First-principles data

Task: estimate the PET-OMat-S (machine-learned potential) result for CoAg (P6₃/mmc).
Answer: mean atomic volume 14.5 A^3/atom

Q: What does GGA-PBE give for thortveitite-type In₂Ge₂O₇ (C2/m) (at p = 5 GPa)?
A: The unit-cell parameter a is 6.704 Å, the cell parameter along the b axis is 8.807 Å, the c-axis lattice parameter is 4.951 Å, the ρ_calc is 5.653 g/cm³ and the average distance from each atom to its closest neighbor is 1.823 Å.
When In2Ge2O7 (C2/m) is measured, a = 6.647, b = 8.773, c = 4.918 Å (300 K, X-ray diffraction, on the paper's own axes).